Formula & Space group & System & lab value & Method & Volume [A^3/atom] \\
\hline
Li-Zr-Rh-Sn compound LiZrRhSn & F-43m & -2.25% biaxial strain in the (001) plane & - & r²SCAN & 16.4 \\
stannic selenide & R-3m & at 6 GPa & SnSe2 (P-3m1) at ambient pressure: volume 25.74 Å³/atom (diffraction) & r2SCAN+rVV10 & 23.4 \\
Ta-V-Pd-Al compound TaVPd$_{2}$Al$_{2}$ & P-4m2 & - & - & HSEsol+SOC & 16.9 \\
Sn5C3Si2 & Cm & - & - & LDA & 19.1 \\
cubic calcium metagermanate perovskite & - & - & CaGeO3 (Pnma): volume 10.32 Å³/atom (diffraction) & r2SCAN50 & 10.0 \\
silicon(IV) bromide & I-42m & - & SiBr4 (P21/c): volume 33.91 Å³/atom (147 K, diffraction) & r2SCAN+D3(BJ) & 34.0 \\
ZrSn$_{2}$SSe$_{5}$ & P3m1 & - & - & rVV10 & 26.3 \\
Rb$_{2}$ThCl$_{4}$IBr & Cm & - & - & HSE06 & 38.7 \\
molybdenum mononitride & P6$_{3}$/mmc & +1.2% biaxial strain in the (11-20) plane & unstrained MoN (P63mc): volume 10.01 Å³/atom (diffraction) & r2SCAN+SOC & 10.2 \\
ZrZnAl2 & P4/mmm & - & - & HSE06 & 16.8 \\
RbMgAuSe$_{2}$ (rubidium magnesium gold selenide) & Cmme & - & - & WC & 27.6 \\
ordered Cs$_{0.75}$Li$_{0.25}$Br & Pm-3m & - & - & PBEsol & 42.7 \\